Compound; Space group; Case; Theory; Remark; Result; experimental value
As2 Ga5 In2 P5; R3m; -; PET-OMat-S (machine-learned potential); -; elastic stiffness c44 32.86 GPa; -
As2 In3 Sb1(100) slab; I-4m2; 6.6 Å thick film; GGA-PBEsol; -; electron affinity (EA) 4.56 eV; -
GaAlAsSb; P3m1; O substituting for As (next to 4 Al), 25% O; HSEsol; -; computed highest occupied to lowest unoccupied eigenvalue gap 0.000 eV; -
rock-salt PbTe; Fm-3m; (001) surface, 16.1 Å film; DFT-LDA; -; ionization potential (IP) 4.77 eV; PbTe (Fm-3m): ionisation energy 5 eV (photoemission threshold)
Hf1 S1 Se1; Cm; -; r2SCAN+D3(BJ); -; "a 13.66 angstrom; b-axis lattice constant 3.683 angstrom; unit-cell edge length c 12.74 angstrom; density 6.754 g cm⁻³; ⟨dNN⟩ 2.571 angstrom; interaxial angle β in the conventional cell 117.3 degrees"; -
C2 Nb1 Si1; P63mc; -; r²SCAN; -; "a 3.221 angstrom; unit-cell edge length c 10.97 angstrom"; -
Co1 Ni1 Pd1(11-20) slab; P3m1; 5.2 Å thick film; r²SCAN; -; work function 4.45 eV; -
In1 Sb1 Te3; -; 2D slab; vdW-DF-cx; doubtful; electron affinity (EA) 5.02 eV; -
Ba3 Ga1 N3(0001) slab; P63/m; 14.2 Å thick film; GGA-PBEsol; -; electron affinity (EA) 2.36 eV; -
In1 N3 Sc1 Y1(110) slab; I4mm; 4.7 Å thick film; GGA-PBE; -; computed lowest direct bandgap 0.489 eV; -
zinc-blende cadmium monosulfide; -; -; DFT-LDA; -; mean atomic volume 24.0 Å^3/atom; volume 24.81 Å³/atom (diffraction)
Ir2 W1; Fd-3m; -; GGA-PBEsol; -; enthalpy of formation 0.32 eV atom⁻¹; -
MoTe2; -; sheet; GGA-PBEsol; -; electron affinity (EA) 3.86 eV; -
Pt1 S3 Se3 Sn2; Cm; 2D slab, 2L; r²SCAN; doubtful; ionization potential (IP) 5.89 eV; -
matlockite-type BaFI; -; -; SevenNet-0+D3(BJ) (machine-learned potential); -; enthalpy of formation -3.12 eV atom⁻¹; -
ordered In0.5Ga0.5Te(11-20) slab; R-3m; 8.3 Å thick film; DFT-LDA; -; surface energy γ 0.39 J/m²; -
3R-indium(II) selenide; -; 2D slab, 3L; HSE06@PBE; -; computed lowest direct bandgap 1.369 eV; bulk InSe (rhombohedral, R3m): smallest direct gap 1.35 eV
B2 ruthenium monoaluminide(110) slab; Pm-3m; 8.4 Å thick film; PET-OMAD-S (machine-learned potential); -; surface energy γ 2.35 J/m²; -
KYS2; R-3m; (11-20) surface, 10.1 Å film; GGA-PBE; -; "⟨dNN⟩ 2.795 angstrom; height difference between the highest and lowest nuclei in the film 8.557 angstrom; shortest nearest-neighbor distance 2.605 angstrom"; -
Be2 Mg1 Pb2 S5(100) slab; C2/m; 6.4 Å thick film; r²SCAN; doubtful: it includes the strain energy of another functional's geometry; surface energy γ 0.13 J/m²; -
Ba2YNbO6; Fm-3m; (110) surface, 11.9 Å film; GGA-PBEsol; -; computed lowest direct bandgap 2.648 eV; bulk Ba2YNbO6 (Fm-3m): band gap 3.8 eV (powder, diffuse reflectance)
ordered NiGe0.5Si0.5; P21; -; GGA-PBE; doubtful: it includes the strain energy of another functional's geometry; enthalpy of formation -0.22 eV atom⁻¹; -
K1 Nd1 Te2(11-20) slab; R-3m; 4.6 Å thick film; GGA-PBEsol; -; surface energy γ 0.43 J/m²; -
ordered Ge0.5Si2.5N4; Pm; neutral interstitial Li (Li_i), 28-atom supercell, referenced to the pure elements; vdW-DF-cx; doubtful: it includes the strain energy of another functional's geometry; E_f 1.67 eV; -
Al4 Ti1(100) slab; C2/m; 10.9 Å thick film; GGA-PBE; -; work function 4.43 eV; -
C1 Si3; P3m1; neutral interstitial O (O_i), calculated in a cell of 36 atoms; GGA-PBEsol; -; density of states within about 0.4 eV of the Fermi energy 0.210 states/eV per atom; -
Ag1 Al1 Cu1; P3m1; neutral Cu vacancy defect (VCu), calculated in a cell of 27 atoms; optB88-vdW; doubtful: the k-mesh, or the interpolation on it, may be too coarse; density of states within about 0.4 eV of the Fermi energy 0.314 states/eV per atom; -
CsCl-type MgAu; -; -; PET-MAD-S 1.6 (machine-learned potential); -; enthalpy of formation -0.60 eV atom⁻¹; -
Ga3AlSb4; P3m1; As substituting for Sb (site 1 of 4), 1 in 16; GGA-PBEsol; doubtful: it includes the strain energy of another functional's geometry; substitution energy E_sub -0.21 eV; -
B4 Sc1 Ta1; Pmmm; neutral Sc vacancy defect (VSc), 24-atom supercell, referenced to the pure elements; GGA-PBEsol; -; E_f 5.10 eV; -
orthorhombic PtSi; Pnma; (100) surface, 11.2 Å film; GGA-PBEsol; -; "⟨dNN⟩ 2.389 angstrom; height difference between the highest and lowest nuclei in the film 10.12 angstrom; shortest nearest-neighbor distance 2.338 angstrom"; -
dipotassium triselenide (K2Se3); Cmc21; -; r2SCAN+rVV10; -; computed lowest direct bandgap 0.999 eV; -